PBE+D3 predicts that alpha-AsMn (remark: in its own antiferromagnetic order) has a magnetization M of 0.00 μB/atom. As measured, it has a saturation moment per atom of 1.7 μB (NiAs type, extrapolated to 0 K, magnetization). AM05 gives AlZr3 (Pm-3m, cubic) a single-crystal elastic constant C33 of 156 GPa, a single-crystal elastic constant C44 of 81.4 GPa and a single-crystal elastic constant C66 of 81.4 GPa. r2SCAN with spin-orbit coupling gives bismuthinite (Bi2S3) (geometry: r2SCAN-rVV10) (remark: by independent particles and with the shift to HSE06's gap, at long wavelengths) a refractive index n of 3.62 and a Δn of 0.369. PBE+U, Reuss's bound, as under hydrostatic pressure gives BaFeSi4O10 (P4/ncc) an incompressibility of 76 GPa. Measurements on it find a bulk modulus of 62 GPa (gillespite I (tetragonal), single crystal, isothermal, static compression). r2SCAN, corrected for spin-orbit coupling predicts that cubic O3Sb2 has a formation energy per atom of -1.39 eV/atom. Measurements on it find a formation enthalpy of -708.8 kJ/mol (cubic, 298 K). BEEF-vdW predicts that CeB6 (Pm-3m) has a formation energy per atom of -0.54 eV/atom. In the lab, it shows a formation enthalpy of -351.46 kJ/mol (298 K). vdW-DF2 gives ilmenite FeO3Ti (R-3, rhombohedral) a shear modulus (isotropic average) of 58.5 GPa, a Young's modulus of a randomly oriented polycrystal of 156 GPa, an isotropic Poisson's ratio of 0.333, a single-crystal elastic constant C11 of 272 GPa, a single-crystal elastic constant C12 of 134 GPa and a single-crystal elastic constant C13 of 96.5 GPa. HSE06 gives FeGdO3 (Pnma, orthorhombic) (r2SCAN-D4 optimized structure) (remark: on the structure from r²SCAN+D4) an electronic part of the relative permittivity (ε_el) of 5.11. LDA predicts that wurtzite AlN (P6_3mc, hexagonal) has a shear modulus (isotropic average) of 124 GPa, a Young's modulus of a randomly oriented polycrystal of 312 GPa, an isotropic Poisson's ratio of 0.254, a single-crystal elastic constant C11 of 397 GPa, a single-crystal elastic constant C12 of 144 GPa and a single-crystal elastic constant C13 of 112 GPa. As measured, AlN (P63mc) has a shear modulus of 130 GPa (polycrystal, ultrasonic), a Young's modulus of 310 GPa (hexagonal), a Poisson's ratio of 0.237 (ceramic), a C11 of 411 GPa (wurtzite, single crystal, Brillouin scattering), a C12 of 140 GPa (wurtzite, 300 K) and a C13 of 99 GPa. HISS predicts that Na2O13Ti6 (C2/m, monoclinic) (with r2SCAN cell and atomic positions) has a computed direct band gap of 5.41 eV. Experiment gives Na2O13Ti6 (C2/m) a band gap of 3.5 eV (powder). BLYP predicts that corundum-type O3V2 (R-3c, rhombohedral) has a spin magnetic moment of V of 1.22 μB. In experiments on it, the ordered moment is 1.2 μB (for V). RPBE gives scheelite GeHfO4 a formation energy per atom of -2.34 eV/atom. PBE+D3 gives Mn5O12Si3 garnet (remark: D3 may have made this false) a mean atomic volume of 10.3 Å3/atom. In experiments on it, the volume is 10.40 Å³/atom (diffraction). HSE06+D3 predicts that CuK2NbS4 (Fddd, orthorhombic) has a unit-cell parameter a of 5.507 angstrom, a b lattice parameter of 12.704 angstrom and a cell length c of 22.331 angstrom. In the lab, it shows a = 5.585, b = 13.132, c = 23.126 Å (diffraction, on the paper's own axes). RPBE gives rutile-type F2Ni a mean atomic volume of 12.1 Å3/atom. In experiments on F2Ni (P42/mnm), the volume is 11.11 Å³/atom (diffraction). TASK predicts that FeLiO4P (Pnma, orthorhombic) (structure from r2SCAN with a Hubbard U correction) has a computed band gap of 1.44 eV. HSEsol predicts that Mn4Nb2O9 (P-3c1, trigonal) has a formation energy per atom of -2.44 eV/atom. r2SCANh gives CuAl2-type BMn2 a formation energy per atom of 0.04 eV/atom. In the lab, it shows a formation enthalpy of -91.6 kJ/mol (tetragonal, 298 K). vdW-DF2 predicts that Bi2MnTe4 (R-3m, rhombohedral) has a shear modulus (isotropic average) of 11.7 GPa, a Young's modulus of a randomly oriented polycrystal of 30.2 GPa, an isotropic Poisson's ratio of 0.292, a single-crystal elastic constant C11 of 48.7 GPa, a single-crystal elastic constant C12 of 22.6 GPa and a single-crystal elastic constant C13 of 14.8 GPa. AM05 predicts that full-Heusler Fe2SnV (remark: in its own antiferromagnetic order) has a magnetization M of 0.00 μB/atom. MS2 predicts that Br9Cs3Sb2 (P-3m1, trigonal) has a formation energy per atom of -1.25 eV/atom. HSE06+D3 predicts that Be2C (Fm-3m, cubic) has a formation energy per atom of -0.32 eV/atom. Measurements on it find a formation enthalpy of -28 kcal/mol (cubic). r²SCAN gives NdO3Sc (Pnma, orthorhombic) a unit-cell parameter a of 5.800 angstrom, a b lattice parameter of 8.020 angstrom and a cell length c of 5.579 angstrom. Experiment gives NdO3Sc (Pnma) a = 5.776, b = 8.003, c = 5.576 Å (orthorhombic perovskite, Pnma setting, powder X-ray diffraction, on the paper's own axes). r2SCAN-L gives Ni2HfGa (Fm-3m) a mean atomic volume of 13.9 Å3/atom. In the lab, it shows a volume of 13.81 Å³/atom (diffraction).